When Y3Si6N10F (P4bm, no. 100) (no spin) is calculated with r2SCAN, the formation energy is -1.51 eV/atom.
When a (10-13)-oriented surface of NaMoN2 (P6_3/mmc, no. 194) is calculated with r2SCAN, the work function is 3.71 eV.
We ran r2SCAN on Ti3AsS3 (P63/m) and found that its density is 3.73 g/cm³, its energy above competing phases is 36 meV/atom, its cohesive energy is 5.12 eV/atom and its states at Fermi level is 0.58 per eV per atom.
When MgNiTi3O8 (R-3m, no. 166) is calculated with r2SCAN+U, the density is 3.99 g/cm³ and the energy above competing phases is 141 meV/atom.
When K5Ba3Bi4Zr4O24 (P-43m, no. 215) is calculated with r2SCAN, the formation energy is -2.34 eV/atom.
We ran HSEsol on BeSi4O9 (C2, no. 5) and found that its volume is 11.7 Å³/atom.
When Sc2CoGa (P4/mmm, no. 123) is calculated with r2SCAN, the magnetic moment is 0.00 μB/atom.
We ran r2SCAN on Rb2Ta2WTeO12 (C2/m, no. 12) and found that its bulk modulus is 128 GPa.
We ran G₀W₀@r2SCAN on ordered Mg0.8Zn0.2S (P2_1, no. 4) (start: r²SCAN) and found that its least direct gap by G0W0 from r2SCAN is 5.19 eV and its excess of the least direct gap over the band gap by G0W0 from r2SCAN is 0.00 eV.
When ZnAlAsS (Pmn2_1, no. 31) is calculated with r2SCAN, the formation energy is -0.80 eV/atom.
We ran HSE06 on K3NaZn12O14 (Pm, no. 6) and found that its calculated band gap is 2.47 eV.
We ran r2SCAN+rVV10 on Sn3(BO3)4 (R-3, no. 148) and found that its volume is 10.6 Å³/atom.
We ran BEEF-vdW on Au2InAl2Sn (P-4m2, no. 115) and found that its volume is 22.5 Å³/atom.
We ran r2SCAN+U+rVV10 on LuCu3O6 (C2/m, no. 12) and found that its density is 6.65 g/cm³ and its energy above competing phases is 235 meV/atom.
We ran PET-MAD, on structures that it relaxed and DFT didn't on a (0001)-oriented surface of Mn2Co8Ir10B (R-3m, no. 166) (remark: on (0001), O next to B, H to Ir) and found that its energy of H2O's fragments side by side by a learned potential, which relaxed the structures is -1.53 eV.
We ran r2SCAN on NaMgScMoO6 (C2, no. 5) and found that its density is 3.48 g/cm³, its energy above competing phases is 166 meV/atom and its cohesive energy is 5.58 eV/atom.
We ran r2SCAN on RbNdS2 (P63mc) (remark: 4f moments left out) and found that its magnetic moment is 0.00 μB/atom.
We ran RPBE on a (20-1)-oriented surface of RhTe2 (C2/m, no. 12) (slab: large) and found that its adsorption energy of H by RPBE is -0.09 eV, its adsorption energy of CH3 by RPBE is 1.03 eV and its adsorption energy of H less that of CH3 by RPBE is -1.12 eV.
We ran r2SCAN on Ag23Hg(CO4)(AsO4)7 (P1) and found that its formation energy is -0.72 eV/atom.
When stannite-type Cu2ZnSiS4 is calculated with r2SCAN, the volume is 17.9 Å³/atom. Experiment gives Cu2ZnSiS4 (Pmn21) a volume of 18.26 Å³/atom (296 K, diffraction).
When AgScHfSe4 (P4_122, no. 91) is calculated with HSE06, the volume is 25.3 Å³/atom.
When BaSrCuH4F (Ama2, no. 40) is calculated with r2SCAN+rVV10, the volume is 14.9 Å³/atom.
When YMn2B2C (I4/mmm, no. 139) (elements: metals) is calculated with r2SCAN, the energy of the cheapest swap of two unlike atoms is 2.77 eV.
We ran RPBE on a (100)-oriented surface of NiIrAs2Se2 (Pc, no. 7) (slab: large) and found that its adsorption energy of H by RPBE is -0.09 eV, its adsorption energy of S by RPBE is 0.67 eV and its adsorption energy of H less that of S by RPBE is -0.76 eV.
We ran r2SCAN+rVV10 on Mg2GeTe4 (Fd-3m, no. 227) and found that its shear modulus is 14 GPa and its Young's modulus is 38 GPa.
When an isolated Sb solute atom in Mo26Sb (Im-3m, no. 229) is calculated with LDA, the heat of solution of the dopant is 0.61 eV, the heat of solution of the dopant at saturation is 0.70 eV, the change of volume by one atom of the dopant is 3.5 Å³ and the binding energy of the dopant with a vacancy is 0.67 eV.
When ErW7Ir2 (P4/mmm, no. 123) is calculated with r2SCAN, the density is 18.41 g/cm³, the energy above competing phases is 147 meV/atom and the states at Fermi level is 0.43 per eV per atom.
When LiCoV4O8 (R-3m, no. 166) is calculated with r2SCAN, the largest atomic moment is 2.36 μB, the magnetisation is 0.33 T, the size of the spin polarisation at Fermi level is 100 % and the lead of parallel spins over the best other order is -57 meV per magnetic atom.
When a V_Ni^{0} center in Zr3Ni3Sb4 (I-43d, no. 220) is calculated with r2SCAN, the change of the net moment by a vacancy is 0.00 μB.
When Mg5PdSn12O30 (Amm2) is calculated with HSE06, the magnetic moment is 0.00 μB/atom.
When Ag3Zn8AuSc4O16 (P-3m1, no. 164) is calculated with HSE06, the calculated band gap is 2.69 eV.
We ran HSE06 on Cs2NiO4 (Pnma, no. 62) and found that its calculated least direct gap is 2.60 eV.